Simulation summary

When CaPuF6 in Amm2 is calculated with DFT-r2SCAN, the mean atomic volume is 12.5 A^3/atom.

We ran DFT-r2SCAN on Rb2NiCl6 in Fm-3m and found that its mean atomic volume is 26.3 A^3/atom.

When KCo2Se2 in I4/mmm, #139 is calculated with DFT-r2SCAN, the mean atomic volume is 20.9 A^3/atom.

When H3B7O9 in R3, #146 is calculated with DFT-PBE, the mean atomic volume is 27.7 A^3/atom.

We ran DFT-r2SCAN on NaCr2O4 in P-3 and found that its mean atomic volume is 9.8 A^3/atom.

We ran DFT-r2SCAN on HfOsBe in P-62m, #189 and found that its mean atomic volume is 15.1 A^3/atom.

We ran DFT-r2SCAN on K2Fe2PdO5 in R32, #155 and found that its mean atomic volume is 15.4 A^3/atom.

When La4Ru3 in I-43d, #220 (no spin) is calculated with DFT-PBE, the mean atomic volume is 25.1 A^3/atom.

When BaNi2Si4 in I4/mmm, #139 is calculated with DFT-PBE, the mean atomic volume is 19.6 A^3/atom.

We ran r2SCAN+U on Lu2Mn7O10 in Cmc21, #36 and found that its mean atomic volume is 11.5 A^3/atom.

When LiAgMnTe2 in Fdd2, #43 is calculated with DFT-r2SCAN, the mean atomic volume is 27.1 A^3/atom.

When TlFe2O4 in Fd-3m, #227 is calculated with r2SCAN+U, the mean atomic volume is 12.7 A^3/atom.

When Rb2SF6 in C2/m, #12 is calculated with DFT-r2SCAN, the mean atomic volume is 18.9 A^3/atom.

When GeCH3F3 in R3m is calculated with rev-vdW-DF2, the mean atomic volume is 13.0 A^3/atom.

In experiments on FeCl2 (R-3m), the volume is 21.91 Å³/atom (diffraction). When FeCl2 in P63/mmc, #194 is calculated with r2SCAN+rVV10, the mean atomic volume is 19.8 A^3/atom.

Experiment gives NbSe2Cl2 (P-1) a volume of 23.68 Å³/atom (diffraction). When NbSe2Cl2 in P-1, #2 is calculated with DFT-PBE, the mean atomic volume is 27.9 A^3/atom.

When Cs2SbI6 in Fm-3m, #225 is calculated with DFT-r2SCAN, the mean atomic volume is 45.8 A^3/atom.

When KNiO2 in Pna21, #33 is calculated with r2SCAN+U, the mean atomic volume is 15.1 A^3/atom.

We ran DFT-r2SCAN on LaRhGe in P213, #198 and found that its mean atomic volume is 22.7 A^3/atom.

When BeCO3 in P-6, #174 is calculated with DFT-HSE06, the mean atomic volume is 17.5 A^3/atom.

We ran r2SCAN+U on K3CoO4 in I-42m, #121 and found that its mean atomic volume is 18.0 A^3/atom.

When EuH2S2 in P21/m is calculated with r2SCAN+rVV10, the mean atomic volume is 18.7 A^3/atom.

We ran DFT-PBEsol on Ti5VGa2 in P-4m2, #115 and found that its mean atomic volume is 15.2 A^3/atom.

When Pa3Os2RhP3 in P3m1, #156 is calculated with DFT-PBEsol, the mean atomic volume is 17.7 A^3/atom.